When rhombohedral C1 O4 Ta5 (No. 166) (under 3 GPa) is calculated with PBEsol, the cell volume per atom is 10.8 Å³ per atom.
We ran PW91 on CuAu-ordered GaAlN2 and found that its cell volume per atom is 11.4 Å³ per atom.
We ran SevenNet-l3i5 (machine-learned potential) on Mg3HfSn2O9 (P4/mmm) and found that its cell volume per atom is 13.2 Å³ per atom.
When hexagonal InNbC2 (indium niobium carbide) (No. 186) is calculated with r2SCAN, the cell volume per atom is 15.5 Å³ per atom.
We ran LDA on tetragonal HfGeO4 (hafnium germanate) (No. 115) (under 3 GPa) and found that its cell volume per atom is 9.9 Å³ per atom. Measurements on HfGeO4 (I41/a) at ambient pressure find a volume of 10.34 Å³/atom (diffraction).
When ScInO3 (R3c) (+1% biaxial strain in the (10-10) plane) is calculated with MACE-MPA-0 (machine-learned potential), the cell volume per atom is 12.8 Å³ per atom.
We ran PBEsol on LiInS2 (Pna21) and found that its cell volume per atom is 22.5 Å³ per atom. Experiment gives it a volume of 22.43 Å³/atom (diffraction).
When GeSi2O6 (C222) (-3% biaxial strain in the (001) plane) is calculated with rigid-ion Morse (force field), the cell volume per atom is 14.5 Å³ per atom.